First-principles data

## tetragonal PbO [P42/mnm]
r2SCAN+SOC results
calculated direct gap Eg,dir: 0.243 eV
measured: PbO (P4/nmm): smallest direct gap 2.84 eV (300 K, optical absorption)